rVV10 predicts that Br2 Cd1 I2 Sn1 (space group #12) (remark: doubtful: it relaxed to a cell whose proportions differ from the given one's by over 8%) has a calculated energy band gap of 1.78 eV.

r2SCAN+SOC predicts that Ge1 La1 Rh1 (0 0 1) (space group #12) (20.7 Å thick film) has a calculated energy band gap of 0.00 eV.

HSE06 gives Bi1 N1 O1 Th2 (1 0 0) (space group #119) (4.1 Å thick film) a calculated energy band gap of 0.65 eV.

HISS predicts that In1 Sc2 Se1 (space group #166) has a calculated energy band gap of 0.00 eV.

HSE03 gives Heusler TiFe2Si (1 1 0) (9.9 Å thick film) a calculated energy band gap of 0.00 eV. When TiFe2Si (full Heusler L2_1, Fm-3m) is measured, the band gap is 0.4 eV (film, 300 K, optical absorption).

HISS gives the (100) surface of B5As3Sb2 (space group C2) (11.7 Å film) a calculated energy band gap of 0.86 eV.

HISS predicts that a 2D sheet of As1 S2 (space group #5) (number of layers: 1) has a calculated energy band gap of 3.64 eV.

PBEsol gives Al2 Ge2 O7 (0 1 0) (space group #14) (14.4 Å thick film) a calculated energy band gap of 3.05 eV.

HSE06 predicts that the (110) surface of Sc5Bi4Se (space group I4/mmm) (11.7 Å film) has a calculated energy band gap of 0.00 eV.

HISS predicts that Mn1 Se4 Si1 Tl2 (space group #121) (remark: not the ground state) has a calculated energy band gap of 1.26 eV.

HSE06 gives Cd1 K2 S4 Sn1 (space group #121) a calculated energy band gap of 3.30 eV. In the lab, Cd1 K2 S4 Sn1 (monoclinic) shows a band gap of 2.2 eV.

PBEsol+DMFT predicts that Fe2 Mn1 Ni1 (1 1 0) (space group #99) (3.4 Å thick film) has a calculated energy band gap of 0.00 eV.

PBEsol predicts that Al1 Ga1 Mg1 S2 Se2 (space group #5) has a calculated energy band gap of 2.47 eV.

HSE06 predicts that Ag2 Ca1 Ge1 S4 (1 0 0) (space group #23) (10.2 Å thick film) has a calculated energy band gap of 1.80 eV.

PBEsol gives C6 Ge2 Si1 Sn3 (space group #1) a calculated energy band gap of 0.00 eV.

HSE06 predicts that Mg3 Ru1 Sc4 (space group #123) has a calculated energy band gap of 0.00 eV.